Calculated properties

MnP-type ruthenium monophosphide by PBEsol → density of states within about 0.2 eV of the Fermi energy 0.535 states/eV per atom
orthorhombic silicon disulfide, +2% [001] uniaxial strain by HSE06+D3 → cell parameter a 5.579 Å, cell parameter along the b axis 10.12 Å, cell parameter along the c axis 5.645 Å, D$_{calc}$ 1.923 g/cc, average nearest-neighbor distance ⟨d$_{NN}$⟩ 2.134 Å, min. S–1NN distance 2.134 Å; vs experimental value: SiS2 (Ibam): a = 5.564 Å (structure determination, on the paper's own axes); unstrained SiS2 (Ibam): density 2.02 g/cm³ (298 K)
MnS$_{5}$F [C2] by rev-vdW-DF2 → density of states within about 0.2 eV of the Fermi energy 0.299 states/eV per atom, spin polarization around the Fermi energy 17.65 %, maximum atom-resolved spin moment 3.545 Bohr magnetons
POBr3 [Aem2] by PET-OMat-S+D3(BJ) (machine-learned potential) (remark: without LO-TO splitting) → maximum zone-center phonon frequency (no LO-TO splitting) 1229 cm-1